Formula, Symmetry, System, Functional, Remark, Result, experimental value
ZrPd3Ge2, Pmc21, "substitutional aluminum impurity at the germanium site (AlGe) (next to 8 Pd and 1 Zr), 1 in 8", r2SCAN, -, density of states within about 0.4 eV of the Fermi level 0.521 states/eV per atom, -
Ga2Al5N7, C2/m, "(0 0 1) slab, 12.8 Å film", HSE06, -, electron affinity 2.7 eV, -
MnFe2PtNi2, P4mm, "(1 1 0) slab, 3.7 Å film", PBEsol, not the ground state, density of states within about 0.2 eV of the Fermi level 0.954 states/eV per atom; largest spin moment on one atom 3.827 μB, -
InGa6P3As4, P1, -, evGW@r2SCAN, -, computed widest gap near the Fermi level 1.518 eV; computed gap between filled and empty levels 1.518 eV, -
Sr2ZnSb2, Cmc21, "(1 0 0) slab, 9.2 Å film", HSE06, -, computed smallest direct gap 1.097 eV, -
CoNbGe2, P4/nmm, "(100) surface, 7.4 Å film", LDA, -, work function 4.7 eV, -
CaNiGa4, Pmma, -, r2SCAN, -, volume 17 Å³ per atom, -
KGaH, C2/m, -, LDA (VWN), -, computed band gap 0.0 eV, -
VP4, C2/m, -, r2SCAN+rVV10, -, density of states within about 0.2 eV of the Fermi level 0.380 states/eV per atom, -
AgCuIn2Te4, I-42m, -, r2SCAN, doubtful: the gap is so narrow that the bands may be inverted, mean electron mass 0.03 electron masses, -
Mo2Ga2C, P63/mmc, -, r2SCAN+D3(BJ), -, density of states within about 0.4 eV of the Fermi level 0.390 states/eV per atom, -
SrBi2S6, P-31m, -, PBEsol, -, energy of formation -0.3 eV per atom, -
FrRbO4, C2/m, "(010) surface, 8.5 Å film", r2SCAN, -, surface energy 0.3 J/m², -
Ta4NbV3C8, Pmm2, "substitutional phosphorus impurity at the carbon site (P_C) (site 4 of 6), 1 in 16", HSE06, -, density of states within about 0.4 eV of the Fermi level 0.246 states/eV per atom, -
ScAg3AsPO8, Cm, -, r2SCAN, -, energy of formation -1.8 eV per atom, -
CsVSSe2, P-1, "(0 1 0) slab, 19.7 Å film", PBEsol, -, surface energy 0.3 J/m², -
Ta3Cr8Ga, P3m1, "neutral Cr vacancy (site 1 of 4), 36-atom cell, from the pure elements", PBEsol, -, defect formation energy 3.1 eV, -
CuAgGeS3, P1, -, PBEsol, -, energy of mixing from Cu2GeS3 and Ag2GeS3 in the Imm2 structure -0.640 meV/atom, -
modified spinel Zn2SiO4, -, "substitutional cobalt impurity at the silicon site (CoSi), 1 in 4", r2SCAN, -, substitution energy 6.2 eV, -
ZnGeAs2, P-4m2, -, r2SCAN, -, lattice constant a 3.981 Å; lattice constant c 5.686 Å, -
MgCdZnS3, Cm, "substitutional gallium impurity at the cadmium site (GaCd), 25% Ga", HSE06, -, computed widest gap near the Fermi level 2.553 eV; computed gap between filled and empty levels 0.000 eV, -
BaCuSF, -, "(100)-oriented slab, about 8 Å thick", optB86b-vdW, -, computed band gap 1.6 eV, -
GaAl3B4CN7, P1, far pair, PBEsol, "doubtful: the cells may differ in a second way, such as a distortion that only some of them made, so their differences needn't come from the stated change", interaction energy of the pair (negative for attraction) -1.727 eV, -
Rb2ZrCl4Br2, I4/m, "substitutional tantalum impurity at the zirconium site (TaZr), 1 in 4", HSE06, -, computed widest gap near the Fermi level 2.536 eV; computed gap between filled and empty levels 1.576 eV; net spin moment of the cell 1 μB; largest spin moment on one atom 0.738 μB, "undoped Rb2ZrCl4Br2 (alloy, Fm-3m): optical gap = 3.78 eV (optical band gap)"
Mg2Ta2O7, P-1, "(010) surface, 15.4 Å film", HSE06, -, ionization potential 7.8 eV, -
Pt3NiCu4, Amm2, "neutral copper vacancy (VCu) (next to 7 Cu, 1 Ni and 4 Pt), 32-atom cell, from the pure elements", PBEsol, -, defect formation energy 1.5 eV, -
Ti2TaSi6, C222, -, HSE03, -, computed band gap 0.0 eV, -
ordered In0.2Al0.8Sb, I-4, "(1 0 0) slab, 19.7 Å film", PBEsol, -, mean distance to the nearest neighbour 2.692 Å; distance between the film's outermost nuclei 18.67 Å; shortest distance between two atoms 2.636 Å, -
Sr2IrGa2, C2/m, "(010) surface, 8.7 Å film", PBEsol, -, density of states within about 0.2 eV of the Fermi level 0.769 states/eV per atom, -
ordered CdSe0.625Te0.375, Pm, "substitutional phosphorus impurity at the selenium site (PSe) (site 1 of 5), 1 in 10", LDA, doubtful: it includes the strain energy of another functional's geometry, substitution energy 1.8 eV, -
LaIr3Ni2, P6/mmm, "neutral Ir-on-Ni antisite, 36-atom cell", BEEF-vdW, -, density of states within about 0.4 eV of the Fermi level 0.945 states/eV per atom, -
MgMn2O4, Fddd, -, MS-PBEl, -, computed widest gap near the Fermi level 1.468 eV; computed gap between filled and empty levels 1.468 eV, -